Computed values

1. RuSi (P4/nmm, tetragonal): PET-OMAD-S (machine-learned potential) volume 13.0 Å³ per atom
2. Zn2GeSiN4 (Pc), +1.5% biaxial strain in the (010) plane: PBEsol volume 11.0 Å³ per atom
3. MnCo (P-6m2), -3% uniaxial strain along [0001]: r²SCAN volume 10.0 Å³ per atom
4. GeSi2O6 (C222, orthorhombic), ε_biax = -2.25% in the (001) plane: rigid-ion Morse (force field) volume 14.6 Å³ per atom
5. Al7N4P3 (R3m, rhombohedral): PBEsol volume 14.1 Å³ per atom
6. Nb2AsP (Pc): PET-MAD-S 1.6 (machine-learned potential) volume 16.8 Å³ per atom
7. IrRu3 (Pm-3m): PET-OMat-S (machine-learned potential) volume 14.0 Å³ per atom
8. wurtzite AlAs (P63mc), +1.2% biaxial strain in the (10-10) plane: PBEsol volume 23.3 Å³ per atom [experimental value: unstrained AlAs (F-43m): volume = 22.67 Å³/atom (diffraction)]
9. Pt3Fe (C2/m, monoclinic): PBE volume 14.9 Å³ per atom [experimental value: Pt3Fe (Pm-3m): volume = 14.42 Å³/atom (diffraction)]
10. TaNb2WC2 (P3m1, trigonal): MACE-MPA-0 (machine-learned potential) volume 13.6 Å³ per atom
11. Li2TaNbO6 (R3, rhombohedral), pressure: 9 GPa: PET-MAD-S 1.6 (machine-learned potential) volume 10.2 Å³ per atom
12. IrO2 (Pa-3, cubic): optB88-vdW volume 9.9 Å³ per atom [experimental value: IrO2 (P42/mnm): volume = 10.68 Å³/atom (diffraction)]